Formula; Symmetry; System; Theory; Remark; Calculated largest gap near EF [eV]; Calculated ε(lowest unoccupied) − ε(highest occupied) [eV]; lab value
Rb2Cu2ZrS4; P-1; -; HSE06; -; 0.823; 0.823; -
Cd6SSe2Te3; P-4m2, No. 115; neutral Se vacancy, 24 atoms/cell; HSE06; -; 1.415; 1.415; -
tetragonal YNbO4; I4_1/a, No. 88; Bi dopant on a Nb site, substitution level 1/8; PBEsol; -; 1.879; 1.879; undoped YNbO4 (monoclinic fergusonite, C2/c): band gap = 4.55 eV (powder, UV-vis diffuse reflectance)
Ca3AsP2; P-62m; Ga substituting for As, 1 in 6; PBEsol; doubtful: the moment doesn't fit the electron count, so bands are partly filled on this k-mesh; 0.221; 0.000; -